According to DFT (r2SCAN), a neutral Se-on-Al antisite defect (site 1 of 2) in Al2SeTe3Zn (P1, no. 1) (calculated in a cell of 35 atoms) has a total spin magnetic moment of the cell of 1 μ_B and a largest on-site spin moment of 0.229 μ_B.
According to DFT (r2SCAN), LaMg2Pt2 (P4/mmm, no. 123) has a cell length a of 4.254 Å and a unit-cell edge length c of 5.869 Å.
According to DFT-PBEsol, rhombohedral LaFeO3 (R-3c) has a DOS near EF (about ±0.4 eV) of 0.567 states/eV per atom, a spin polarisation near the Fermi level of -62.88 % and a largest on-site spin moment of 2.551 μ_B. As measured, LaFeO3 (orthorhombic perovskite, Pnma) has an ordered moment of 3.9 μB (for Fe).
According to hybrid DFT (HSE06), a neutral H interstitial in Ti3NTe (Cmcm) (30-atom cell, from the pure elements) (remark: doubtful: it includes the strain energy of another functional's geometry) has an E_form of -0.44 eV.
According to OFR2, La2Au7Al3 (P2/m) has a DOS near EF (about ±0.4 eV) of 0.461 states/eV per atom.
At the DFT (r2SCAN) level, Sb-site Se in Ga3NPSb (C2, no. 5) (1-in-5 replacement) shows a cell length a of 5.347 Å, a length of lattice vector b of 16.02 Å, a unit-cell edge length c of 3.772 Å, an average nearest-neighbor distance at the 4-coordinate dopant site of 2.516 Å and a ΔV/V (per-atom volumes) of -1.080 %.
According to DFT (r2SCAN), Sb-site Sn in O7SbY3 (Cmcm, no. 63) (1-in-4 replacement) has a cell length a of 7.408 Å, a length of lattice vector b of 10.53 Å, a unit-cell edge length c of 7.468 Å, an average nearest-neighbor distance at the 6-coordinate dopant site of 2.051 Å and a ΔV/V (per-atom volumes) of 0.257 %.
At the HSE06+D3(BJ) level, Zr substituting for In (site 2 of 2) in InTeH (P1) (1 in 8) shows a calculated ε(lowest unoccupied) − ε(highest occupied) of 0.690 eV, a total spin magnetic moment of the cell of 1 μ_B and a largest on-site spin moment of 0.455 μ_B.
According to r2SCAN+rVV10, CoPRh (P4/nmm, no. 129) has an average volume per atom of 11.7 Å3/atom.
At the HSE06+D3(BJ) level, HfS4Se6Ti4 (P3m1, no. 156) shows a bulk modulus of 47 GPa.
At the MACE-MPA-0+D3(BJ) (machine-learned potential) level, In2Sb4Te9 (Cm, no. 8) shows a lowest q = 0 optical phonon frequency ν_opt (minus sign if imaginary) of 39.85 cm^-1.
According to DFT-PBEsol, O7SeZr5 (R3m, no. 160) has an average volume per atom of 13.8 Å3/atom.
At the TM level, In2Rh3Ti (P4/mmm, no. 123) shows an average volume per atom of 15.9 Å3/atom.
At the DFT-PBEsol level, Mg-site Cd in CaMg4Sn3 (P4/mmm, no. 123) (25% Cd substitution) shows a DOS near EF (about ±0.4 eV) of 0.327 states/eV per atom.
According to MS0, Mn-site Re in AlB2Mn2 (P4/mbm, no. 127) (1-in-12 replacement) (remark: doubtful: it includes the strain energy of another functional's geometry) has an energy of substitution of -0.29 eV.
According to PET-OMat-S (machine-learned potential), Ca2Ga6SiGe (Amm2) has an average volume per atom of 20.8 Å3/atom.
At the PBEsol+DMFT level, Mn-site Re in B2Fe4MnP (Fmmm, no. 69) (1-in-4 replacement) shows a maximum PM-phase persistent d-shell moment of 1.607 μ_B and a largest instantaneous d-electron local moment of 2.400 μ_B.
At the hybrid DFT (HSE06) level, Ga-site Al (site 4 of 4) in AsGa6Sb5 (R3, no. 146) (1-in-12 replacement) (remark: doubtful: it includes the strain energy of another functional's geometry) shows an energy of substitution of -0.05 eV.
At the rev-vdW-DF2 level, a (100)-oriented surface of SnTi2Zn (I4/mmm, no. 139) (6.0 Å thick film) shows an electron work function of 4.16 eV.
At the hybrid DFT (HSE06) level, Ge-site Al (site 5 of 5) in Ge5Si4Sn3 (Cm, no. 8) (1-in-15 replacement) shows a calculated ε(lowest unoccupied) − ε(highest occupied) of 0.000 eV.
At the DFT (r2SCAN) level, a neutral K monovacancy in Br4I2K2Te (C2/m, no. 12) (36-atom host supercell, chemical potentials taken from the elemental phases) shows an E_form of 4.55 eV.
According to DFT (r2SCAN), Co3Cu5 (Fmmm) has an average volume per atom of 11.3 Å3/atom.
According to HSE12, a (010)-oriented surface of IrNiY2 (Amm2, no. 38) (11.6 Å thick film) (remark: doubtful: it includes the strain energy of another functional's geometry) has a surface formation energy of 1.43 J m⁻².
According to PET-OMat-S+D3(BJ) (machine-learned potential), a (010)-oriented surface of AlAsGa4Sb4 (Cm, no. 8) (4.3 Å thick film) has a surface formation energy of 0.61 J m⁻².